DFT results

compound, space group, system, expt., functional, volume [Å³/atom]
Ga2PAs, R-3m, -, -, r2SCAN, 21.7
In2TeSe, Cm, -, -, HSE06+D3, 31.5
AgCaSi3, I4mm, -, -, rev-vdW-DF2, 18.8
AuIn2AsTe2, I-4m2, -, -, BEEF-vdW, 33.7
cubic perovskite potassium tantalate, -, biaxially strained by -1.5% in the (110) plane, "unstrained KTaO3 (Pm-3m): volume 12.69 Å³/atom (298 K, diffraction)", r2SCAN, 12.5
GaAlSc2N4, C2/m, biaxially strained by +1.2% in the (001) plane, -, PBEsol, 10.1
titanium(III) phosphate (TiPO4), Cmcm, -, volume 11.09 Å³/atom (diffraction), PBEsol, 10.6
Rh6AlHf2Sc3, Immm, biaxially strained by -1.2% in the (010) plane, -, r2SCAN+SOC, 16.2
GaMoTi2, P4/mmm, -, -, r2SCAN, 15.8
Al2Ga5P3Sb4, R3m, biaxially strained by +1.5% in the (0001) plane, -, PBEsol, 25.5
NbTiN, P4/nmm, -, -, vdW-DF3-opt2, 12.9
PbSi7C8, R3m, -, -, LDA, 11.0